Q: What does r2SCAN meta-GGA give for hexagonal AlPdSr (P-62m)?
A: The average DOS within approximately ±0.2 eV of the Fermi level is 0.524 states/eV per atom, the modulus of rigidity (Hill average) is 18.99 GPa, the Young's modulus (Voigt–Reuss–Hill average) is 51.69 GPa, the single-crystal elastic constant C11 is 71.53 GPa, the single-crystal elastic constant C12 is 54.91 GPa and the single-crystal elastic constant C13 is 49.63 GPa.

Task: estimate the GGA-PBEsol result for MnSn2 (I4/mcm) (+2.4% biaxial strain in the (110) plane).
Answer: average DOS within approximately ±0.2 eV of the Fermi level 0.581 states/eV per atom, spin polarization near the Fermi level -25.07 %, maximum spin magnetic moment on a single atom 2.416 Bohr magnetons, strain energy per atom 12.50 meV per atom and average in-plane normal stress (+ tensile, − compressive) 4.331 GPa
Measurements on unstrained MnSn2 (I4/mcm) find an ordered moment of 2.33 μB (for Mn, neutron diffraction).

Q: What does HSE06 hybrid DFT give for PdO2F (C2221)?
A: The average DOS within approximately ±0.2 eV of the Fermi level is 0.416 states/eV per atom.

Task: estimate the r2SCAN meta-GGA result for cubic Ag2CuSn (Fm-3m) (at 4 GPa).
Answer: average DOS within approximately ±0.2 eV of the Fermi level 0.215 states/eV per atom and average band velocity magnitude at E_F 12.40 10⁵ m/s

Task: estimate the r2SCAN-L result for tetragonal Al4InIr5 (P4/mmm).
Answer: average DOS within approximately ±0.2 eV of the Fermi level 0.245 states/eV per atom

Q: What does optB88-vdW give for Pd3Ni2AgIn2 (R3m)?
A: The average DOS within approximately ±0.2 eV of the Fermi level is 0.566 states/eV per atom.

Q: What does WC give for HfAlS2 (R-3m)?
A: The average DOS within approximately ±0.2 eV of the Fermi level is 0.417 states/eV per atom.

Task: estimate the r2SCAN meta-GGA result for orthorhombic plutonium (Fddd).
Answer: average DOS within approximately ±0.2 eV of the Fermi level 1.971 states/eV per atom and average band velocity magnitude at E_F 2.576 10⁵ m/s

Task: estimate the GGA-PBEsol result for V5Ru2Fe (I4/mmm) (-2% uniaxial strain along [001]).
Answer: average DOS within approximately ±0.2 eV of the Fermi level 0.863 states/eV per atom, strain energy per atom 6.118 meV per atom and uniaxial stress σ (positive in tension) -7.611 GPa

Q: What does TM give for tetragonal BiInMgSn (P4mm)?
A: The average DOS within approximately ±0.2 eV of the Fermi level is 0.438 states/eV per atom and the average band velocity magnitude at E_F is 9.547 10⁵ m/s.

Q: What does DFT-LDA give for hexagonal Mo3N5Nb2 (P-6m2)?
A: The average DOS within approximately ±0.2 eV of the Fermi level is 0.430 states/eV per atom.

Q: What does r2SCAN meta-GGA give for tetragonal Ga3Nb4 (I4/mmm)?
A: The average DOS within approximately ±0.2 eV of the Fermi level is 0.730 states/eV per atom.

Q: What does AM05 give for tetragonal Sc2Zn (I4/mmm)?
A: The average DOS within approximately ±0.2 eV of the Fermi level is 1.398 states/eV per atom and the average band velocity magnitude at E_F is 1.873 10⁵ m/s.

Q: What does r2SCAN+D3(BJ) give for rhombohedral PSnTe3 (R-3)?
A: The average DOS within approximately ±0.2 eV of the Fermi level is 0.095 states/eV per atom.

Q: What does r2SCAN meta-GGA give for monoclinic Co2TaV (P21/m) (on the lattice of TaNbCo2)?
A: The average DOS within approximately ±0.2 eV of the Fermi level is 0.593 states/eV per atom.

Q: What does AM05 give for orthorhombic Ge3NbRu4 (Pmmm)?
A: The average DOS within approximately ±0.2 eV of the Fermi level is 0.410 states/eV per atom.

Q: What does HISS give for monoclinic Co3MnNi2 (C2/m)?
A: The average DOS within approximately ±0.2 eV of the Fermi level is 0.255 states/eV per atom, the spin polarization near the Fermi level is -23.44 % and the maximum spin magnetic moment on a single atom is 3.868 Bohr magnetons.

Q: What does HSE06 hybrid DFT give for orthorhombic AsSc4Se3 (Cmmm) (+3% uniaxial strain along [010])?
A: The average DOS within approximately ±0.2 eV of the Fermi level is 0.386 states/eV per atom.

Q: What does SCAN give for Ba2Au6SiGe (P4mm) (at 8 GPa) (remark: doubtful: the k-mesh, or the interpolation on it, may be too coarse)?
A: The average DOS within approximately ±0.2 eV of the Fermi level is 0.399 states/eV per atom.

Q: What does GGA-PBEsol give for orthorhombic Co2NiPtTi2W2 (Cmmm) (+1% biaxial strain in the (001) plane, other dimensions held)?
A: The average DOS within approximately ±0.2 eV of the Fermi level is 0.955 states/eV per atom, the strain energy per atom is 4.070 meV per atom and the average in-plane normal stress (+ tensile, − compressive) is 5.135 GPa.

Q: What does r2SCAN+SOC give for CsCl-type iron monoaluminide (+3% shear strain between [001] and [110])?
A: The average DOS within approximately ±0.2 eV of the Fermi level is 1.002 states/eV per atom, the maximum spin magnetic moment on a single atom is 0.905 Bohr magnetons and the magnitude of the largest atomic orbital magnetic moment is 0.047 Bohr magnetons.
Measurements on unstrained FeAl (Pm-3m) find an ordered moment of 0 μB (for Fe).

Q: What does GGA-PBEsol give for Ti5Ta (P-62m) (-1.2% uniaxial strain along [0001])?
A: The average DOS within approximately ±0.2 eV of the Fermi level is 1.485 states/eV per atom, the strain energy per atom is 1.428 meV per atom and the uniaxial stress σ (positive in tension) is -1.923 GPa.

Q: What does HSE06 hybrid DFT give for tetragonal Cd4Ge2La2Rh (I4/mmm)?
A: The average DOS within approximately ±0.2 eV of the Fermi level is 0.363 states/eV per atom.

Q: What does r2SCAN+rVV10 give for monoclinic Pd2Si4TiZr (Pm) (+0.75% biaxial strain in the (001) plane)?
A: The average DOS within approximately ±0.2 eV of the Fermi level is 0.377 states/eV per atom.